formula  space group  case  functional  remark  top zone-centre optical mode [cm-1]  experimental value
C40 CrSi2  P6222  -0.5% biaxial strain in the (0001) plane  r2SCAN  without LO-TO splitting  496  CrSi2 (P6222): highest zone-centre phonon = 456 cm⁻¹ (the highest Raman-active mode, at 295 K, by Raman spectroscopy, on a single crystal)
Zn3HfCd2  P4/mmm, tetragonal  using the Mg2HfZn3 cell parameters  PET-OMAD-S (machine-learned potential)  without LO-TO splitting  169  -
TiW2SiC4  P3m1, trigonal  ε_biax = +2% in the (0001) plane, all other strains zero  PET-MAD-S 1.6 (machine-learned potential)  without LO-TO splitting  737  -
TiGe2  I4/mmm, tetragonal  using the MoGe2 cell parameters  LDA  without LO-TO splitting  243  -
SnIn2ZnN4  I-4, tetragonal  +4.5% [100]/[001] shear strain  PBEsol  without LO-TO splitting  607  -
WB2  Pmmn, orthorhombic  -  r2SCAN  without LO-TO splitting  787  -
Sb2O3  P21/c, monoclinic  -1.2% (010) biaxial strain  PET-OMat-S+D3(BJ) (machine-learned potential)  without LO-TO splitting  608  unstrained Sb2O3 (Pccn): highest zone-centre phonon = 683 cm⁻¹ (by Raman scattering)
KMg4SbBi2  P4/mmm  +0.8% uniaxial strain along [001]  PBEsol+D3(BJ)  without LO-TO splitting  275  -
Zn2MgSSe2  P3m1, trigonal  using the MgCd2SSe2 cell parameters  r2SCAN  without LO-TO splitting  325  -
SrBaFr2F6  Fm-3m, cubic  -  r2SCAN  without LO-TO splitting  430  -
Ir2LaB2N  I4/mmm, tetragonal  -  HSE03  without LO-TO splitting  1100  -
ZnAu2Sr2Si5  Amm2, orthorhombic  ε_[100] = -0.5%, uniaxial  r2SCAN  without LO-TO splitting  351  -
BiIn2AgS2  I-4m2, tetragonal  -  PBEsol  without LO-TO splitting  260  -
MoHf2  I4/mmm, tetragonal  -  PET-OMat-S (machine-learned potential)  without LO-TO splitting  150  -
PbGe4SiN8  R3m, rhombohedral  -  r2SCAN  without LO-TO splitting  822  -
Ca3AsClBr2  P4/mmm  -  PBEsol  without LO-TO splitting  222  -
Re2NiO8  P-3m1, trigonal  +2% (0001) biaxial strain  r²SCAN+rVV10  without LO-TO splitting  1032  -
FeLaGe3  I4mm, tetragonal  -1.5% (001) biaxial strain  SevenNet-0 (machine-learned potential)  without LO-TO splitting  268  -
Ga2PdPt3Y2  P3m1, trigonal  -  PBEsol  without LO-TO splitting  197  -
La2TeS  R3m, rhombohedral  -  PET-MAD-S 1.6 (machine-learned potential)  without LO-TO splitting  240  -
Sr6Te2S3Se  C2, monoclinic  -  r2SCAN  without LO-TO splitting  226  -
SnZnAg2S4  I-42m, tetragonal  -0.5% (110) biaxial strain  PET-OMAD-S (machine-learned potential)  without LO-TO splitting  331  -
SnO  Pmn21, orthorhombic  +1.2% [100]/[001] shear strain  rev-vdW-DF2  doubtful: it relaxed to a cell whose proportions differ from the given one's by over 8%; without LO-TO splitting  441  -
BeCd3S2Se2  R3m  -0.5% biaxial strain in the (10-10) plane  r2SCAN  without LO-TO splitting  596  -
Ge2BiSbSe5  R3m  -  r²SCAN+rVV10  without LO-TO splitting  218  -
Ni2ZrMg  Fm-3m, cubic  +2.25% [001]/[110] shear strain  vdW-DF2  without LO-TO splitting  293  -
TiRhPdAg  Pmmm  -  PET-MAD-S 1.6 (machine-learned potential)  without LO-TO splitting  228  -
BaTaP2  R-3m  -  r2SCAN  without LO-TO splitting  358  -
SnCdAg2Te4  I-42m, tetragonal  -  r2SCAN  without LO-TO splitting  182  -
ZnCs4Sb2  R-3m, rhombohedral  -  PET-OMAD-S (machine-learned potential)  without LO-TO splitting  276  -
CuNiLaCa  Amm2, orthorhombic  ε_[001] = -4.5%, uniaxial  PBEsol  without LO-TO splitting  189  -
Cu3PS4  Pmn21, orthorhombic  -  PBEsol  without LO-TO splitting  491  highest zone-centre phonon = 539 cm⁻¹ (298 K, A' mode, IR and Raman)